Computed values

At the HSE level, monoclinic Ca7Ru16SiO48 (No. 8) shows a calculated bandgap energy of 1.5 eV. According to HSE, Si31O60(AsO4) (C2) has a calculated bandgap energy of 2.5 eV. According to GGA-PBEsol, trigonal Ge3TeSe2 (No. 164) has a calculated bandgap energy of 0.0 eV. According to r²SCAN, orthorhombic Y2Co2In (No. 65) has a calculated bandgap energy of 0.0 eV. At the HSE level, orthorhombic NaCuHfSe3 (No. 62) shows a calculated bandgap energy of 1.1 eV. Measurements on NaCuHfSe3 (P21/m) find a band gap of 1.3 eV (powder, diffuse reflectance). At the G0W0 with spin-orbit coupling level, beta-SnS (Cmcm) shows a calculated bandgap energy of 0.6 eV. In the lab, SnS (alpha-SnS, orthorhombic Pnma) shows a band gap of 1.05 eV. At the HSE level, cubic La3TlO (No. 221) shows a calculated bandgap energy of 0.0 eV. At the HSE level, rhombohedral zinc orthostannate (No. 148) shows a calculated bandgap energy of 2.9 eV.